{"formula": "monoclinic Rb₂TeO₃", "sg": "C2/m", "case": "biaxially strained by -2% in the (010) plane", "xc": "PET-OMAD-S (machine-learned potential)", "cell volume per atom [Å³ per atom]": 22.8, "experiment": "unstrained Rb2TeO3 (C2/m): volume 22.73 Å³/atom (diffraction)"}
{"formula": "zincblende CdTe", "sg": "F-43m", "case": "uniaxially strained by -4.5% along [111]", "xc": "PET-MAD-S 1.6 (machine-learned potential)", "cell volume per atom [Å³ per atom]": 34.5, "experiment": "unstrained CdTe (F-43m): volume 34.01 Å³/atom (diffraction)"}
{"formula": "LaLuSi2O7", "sg": "C2", "xc": "PBEsol", "cell volume per atom [Å³ per atom]": 13.4}
{"formula": "AlSc3O6", "sg": "R3", "case": "-3% uniaxial strain along [0001]", "xc": "rigid-ion Morse (force field)", "cell volume per atom [Å³ per atom]": 10.8}
{"formula": "GeSi5N8", "sg": "I-4", "case": "+3% biaxial strain in the (001) plane", "xc": "SevenNet-l3i5 (machine-learned potential)", "cell volume per atom [Å³ per atom]": 10.3}
{"formula": "orthorhombic LaScAl₂O₆", "sg": "Imm2", "xc": "PBEsol", "cell volume per atom [Å³ per atom]": 10.2}
{"formula": "monoclinic Sn₄S₂TeSe", "sg": "Pm", "case": "P = 3 GPa", "xc": "LDA", "cell volume per atom [Å³ per atom]": 24.1}
{"formula": "rhombohedral PbBi₂ZrO₆", "sg": "R3", "case": "R3-type order, 40% pairs of dissimilar atoms", "xc": "LDA", "cell volume per atom [Å³ per atom]": 14.9}
{"formula": "L11 PtCu", "sg": "R-3m", "xc": "PBE", "cell volume per atom [Å³ per atom]": 14.1}
{"formula": "CoMnSSe", "sg": "R3m", "xc": "PET-OMat-S (machine-learned potential)", "remark": "doubtful", "cell volume per atom [Å³ per atom]": 15.8}
{"formula": "tetragonal Ba₂ZrTiO₆", "sg": "P4/mmm", "case": "uniaxially strained by +0.8% along [110]", "xc": "r2SCAN", "cell volume per atom [Å³ per atom]": 13.9}
{"formula": "orthorhombic Mg₃Cd₂Zn₃Te₈", "sg": "Cmm2", "xc": "r2SCAN", "cell volume per atom [Å³ per atom]": 32.1}
{"formula": "orthorhombic TiSiO₄", "sg": "Cmmm", "case": "biaxially strained by -2% in the (001) plane", "xc": "r2SCAN", "cell volume per atom [Å³ per atom]": 8.9}
{"formula": "Na2PdC2", "sg": "P-3m1", "xc": "PET-OMat-S (machine-learned potential)", "cell volume per atom [Å³ per atom]": 18.5}
{"formula": "hexagonal LaIr₃Si₂", "sg": "P6/mmm", "xc": "PBE", "cell volume per atom [Å³ per atom]": 17.1}
{"formula": "orthorhombic Ti₂NbVO₈", "sg": "Pmmm", "case": "biaxially strained by -1% in the (001) plane", "xc": "PET-OMat-S (machine-learned potential)", "cell volume per atom [Å³ per atom]": 11.0}